C8H7CdFO6 (P-1): calculated and measured properties

Volume
- calculated, r²SCAN+rVV10: 9.83 Å³/atom
- experiment: 10.26 Å³/atom (294 K, diffraction)